{"formula": "KNbTe2", "sg": "P-6m2", "xc": "TASK", "average electron effective mass [m_e]": 0.47}
{"formula": "GaNi2Nb", "sg": "Fm-3m, no. 225", "case": "keeping the VNi2Ga lattice", "xc": "WC", "magnetic moment [μB/atom]": 0.0}
{"formula": "Mo3WTa", "sg": "I4mm, no. 107", "xc": "MS1", "formation energy per atom [eV per atom]": -0.1}
{"formula": "tetrataenite (FeNi)", "case": "under biaxial strain of +0.5% in the (110) plane", "measured": "unstrained FeNi (P4/mmm): volume 11.49 Å³/atom (diffraction)", "xc": "vdW-DF2", "average volume per atom [Å3/atom]": 12}
{"formula": "Ti3WC4", "sg": "Amm2, no. 38", "xc": "PET-OMAD-S (machine-learned potential)", "bulk modulus [GPa]": 182}
{"formula": "Cd5PbTe3S3", "sg": "P1, no. 1", "xc": "GGA-PBEsol", "ρ_calc [g/cc]": 5.730, "average nearest-neighbor distance [Å]": 2.617, "unit-cell edge length a [Å]": 7.545, "cell parameter along the b axis [Å]": 7.827, "lattice parameter c [Å]": 8.197, "average distance from S to its 4 nearest neighbors [Å]": 2.584}
{"formula": "Ga6AuCa", "sg": "P4/mmm, no. 123", "xc": "PBEsol+SOC", "density of electronic states g(E) within roughly 0.2 eV on either side of the Fermi level [states/eV per atom]": 0.265}
{"formula": "Ta2Sr2O7", "sg": "Cmcm, no. 63", "case": "at 10 GPa", "measured": "Ta2Sr2O7 (Cmcm) at ambient pressure: band gap 4.5 eV", "xc": "RS-DDH", "computed E_gap [eV]": 5.0}
{"formula": "Co3Ru3MoTi", "sg": "P-4m2, no. 115", "xc": "PBEsol+DMFT", "computed E_gap [eV]": 0.0}
{"formula": "AcRhH6", "sg": "R-3m", "case": "-1% biaxial strain in the (0001) plane", "xc": "PBEsol+SOC", "energy relative to the unstrained structure [meV/atom]": 1.007, "average in-plane normal stress (+ tensile, − compressive) [GPa]": -1.502}
{"formula": "CsAgTe", "sg": "P63/mmc", "xc": "SevenNet-l3i5 (machine-learned potential)", "polycrystalline shear modulus in the Voigt-Reuss-Hill approximation [GPa]": 10.57, "polycrystalline Young's modulus (Hill) [GPa]": 26.75, "elastic stiffness constant C11 [GPa]": 48.83, "elastic stiffness constant C12 [GPa]": 19.62, "elastic stiffness constant C13 [GPa]": 7.67, "elastic stiffness constant C33 [GPa]": 22.00}
{"formula": "CoPd5", "sg": "P4/mmm, no. 123", "case": "keeping the Rh5Co lattice", "xc": "PBEsol+DMFT", "computed E_gap [eV]": 0.0}
{"formula": "Sn2Ge3Se2S3", "sg": "Cm", "xc": "MS1", "remark": "doubtful: it includes the strain energy of another functional's geometry", "formation energy per atom [eV per atom]": -0.2}
{"formula": "TbGeBi", "sg": "Cmcm, no. 63", "xc": "HSEsol", "density of electronic states g(E) within roughly 0.2 eV on either side of the Fermi level [states/eV per atom]": 0.306, "spin polarization near the Fermi level [%]": -1.21, "largest atomic spin magnetic moment [μB]": 6.072}
{"formula": "PbCl4", "sg": "I-42m, no. 121", "case": "at 4.5 GPa", "xc": "PBEsol+D3(BJ)", "lowest optical-branch frequency at the BZ center (negative for an imaginary mode) [cm-1]": 40.31}
{"formula": "GaRuLa2Sb", "sg": "P4/mmm, no. 123", "xc": "r²SCAN+rVV10", "density of electronic states g(E) within roughly 0.2 eV on either side of the Fermi level [states/eV per atom]": 0.407}